{"compound": "LiI", "space_group": "Cmcm", "method": "DFT-PBEsol", "mean atomic volume [Å^3/atom]": 29.5, "lab value": "LiI (Fm-3m): volume = 27.00 Å³/atom (diffraction)"}
{"compound": "zinc selenide", "space_group": "#194", "method": "DFT-r2SCAN", "mean atomic volume [Å^3/atom]": 19.0, "lab value": "ZnSe (F-43m): volume = 22.55 Å³/atom (diffraction)"}
{"compound": "Al2 As1 P1", "space_group": "#166", "method": "PET-OMAD-S (machine-learned potential)", "mean atomic volume [Å^3/atom]": 17.0}
{"compound": "zinc-blende ZnS", "space_group": "F-43m", "method": "Stillinger-Weber (force field)", "mean atomic volume [Å^3/atom]": 19.7, "lab value": "volume = 20.51 Å³/atom (diffraction)"}
{"compound": "magnesium germanium nitride", "space_group": "#160", "method": "DFT-PBEsol", "mean atomic volume [Å^3/atom]": 12.0}
{"compound": "As1 B1 Ga1 Sb1", "space_group": "#160", "system": "under biaxial strain of +2.4% in the (0001) plane", "method": "DFT-PBEsol", "mean atomic volume [Å^3/atom]": 21.1}
{"compound": "pyrite-type rhodium ditelluride", "method": "PET-OMAD-S (machine-learned potential)", "mean atomic volume [Å^3/atom]": 22.3, "lab value": "volume = 22.27 Å³/atom (diffraction)"}
{"compound": "alpha-bismuth", "system": "at p = 4 GPa", "method": "DFT (LDA)", "mean atomic volume [Å^3/atom]": 31.3, "lab value": "Bi (R-3m) at ambient pressure: volume = 35.38 Å³/atom (diffraction)"}
{"compound": "wurtzite boron nitride", "system": "at p = 8 GPa", "method": "GFN1-xTB (tight binding)", "mean atomic volume [Å^3/atom]": 5.8, "lab value": "BN (F-43m) at ambient pressure: volume = 5.91 Å³/atom (diffraction)"}
{"compound": "Al1 C1 N1 Zr1", "space_group": "#160", "method": "DFT-PBEsol", "mean atomic volume [Å^3/atom]": 10.8}
{"compound": "B4 N3 P1", "space_group": "#215", "method": "GFN1-xTB (tight binding)", "mean atomic volume [Å^3/atom]": 7.4}
{"compound": "InGa2AlP4", "space_group": "P-42m", "method": "DFT-PBEsol", "mean atomic volume [Å^3/atom]": 21.4}
{"compound": "rock-salt scandium nitride", "method": "DFT-PBE", "mean atomic volume [Å^3/atom]": 11.4, "lab value": "volume = 11.46 Å³/atom (diffraction)"}
{"compound": "wurtzite zinc oxide", "space_group": "#186", "system": "under biaxial strain of -0.5% in the (0001) plane", "method": "RPBE", "mean atomic volume [Å^3/atom]": 12.6, "lab value": "unstrained ZnO (P63mc): volume = 11.90 Å³/atom (298 K, diffraction)"}
{"compound": "rhombohedral lanthanum aluminate", "system": "at p = 6 GPa", "method": "SCAN", "mean atomic volume [Å^3/atom]": 10.5, "lab value": "LaAlO3 (R-3c) at ambient pressure: volume = 10.85 Å³/atom (diffraction)"}
{"compound": "AlB2-type yttrium diboride", "space_group": "#191", "method": "DFT-PBEsol", "mean atomic volume [Å^3/atom]": 11.8, "lab value": "volume = 12.12 Å³/atom (diffraction)"}
{"compound": "B4 magnesium selenide", "system": "at p = 4.5 GPa", "method": "DFT-PBE", "mean atomic volume [Å^3/atom]": 25.2}
{"compound": "thallium bismuth selenide", "space_group": "#166", "method": "DFT (LDA)", "mean atomic volume [Å^3/atom]": 27.6}
{"compound": "hexagonal diamond silicon", "method": "DFT-PBEsol", "mean atomic volume [Å^3/atom]": 20.1, "lab value": "Si (Fd-3m): volume = 20.02 Å³/atom (300 K, diffraction)"}
{"compound": "C1 N1 V1 W1", "space_group": "#156", "method": "DFT-r2SCAN", "mean atomic volume [Å^3/atom]": 9.6}
{"compound": "TiRu3Nb2", "space_group": "P-3m1", "method": "DFT-PBEsol", "mean atomic volume [Å^3/atom]": 15.0}
{"compound": "C2 Si1 Ti1", "space_group": "#156", "system": "uniaxial strain ε = +1% along [1-100]", "method": "MACE-MPA-0 (machine-learned potential)", "mean atomic volume [Å^3/atom]": 11.7}
{"compound": "griceite (lithium fluoride)", "system": "at p = 6 GPa", "method": "PBE+D3", "mean atomic volume [Å^3/atom]": 7.6, "lab value": "LiF (Fm-3m) at ambient pressure: volume = 8.17 Å³/atom (diffraction)"}
{"compound": "As1 Ca2 I1", "space_group": "#166", "method": "PET-OMAD-S (machine-learned potential)", "mean atomic volume [Å^3/atom]": 29.8, "lab value": "volume = 31.10 Å³/atom (diffraction)"}
{"compound": "AlB2-type zirconium diboride", "method": "DFT-r2SCAN", "mean atomic volume [Å^3/atom]": 10.3, "lab value": "volume = 10.18 Å³/atom (diffraction)"}
{"compound": "zinc-blende GaSb", "space_group": "F-43m", "system": "+0.75% biaxial strain in the (110) plane", "method": "LAK", "mean atomic volume [Å^3/atom]": 31.0}
{"compound": "L12 ScIn3", "method": "DFT-PBEsol", "mean atomic volume [Å^3/atom]": 22.0, "lab value": "volume = 22.18 Å³/atom (diffraction)"}
{"compound": "O4 Si1 Sn1", "space_group": "#82", "method": "DFT-PBEsol", "mean atomic volume [Å^3/atom]": 17.9}
{"compound": "Sr3Ga3Si2GeH3", "space_group": "R3", "method": "DFT (LDA)", "mean atomic volume [Å^3/atom]": 17.6}
{"compound": "Al1 Ga1 N2", "space_group": "#160", "system": "uniaxial strain ε = +1% along [1-100]", "method": "DFT-PBE", "mean atomic volume [Å^3/atom]": 11.3}
{"compound": "B1 calcium telluride", "system": "at p = 2 GPa", "method": "PBEsol+D3(BJ)+SOC", "mean atomic volume [Å^3/atom]": 28.6, "lab value": "CaTe (Fm-3m) at ambient pressure: volume = 31.93 Å³/atom (diffraction)"}
{"compound": "Nb1 Ta1", "space_group": "#129", "method": "DFT-r2SCAN", "mean atomic volume [Å^3/atom]": 18.0}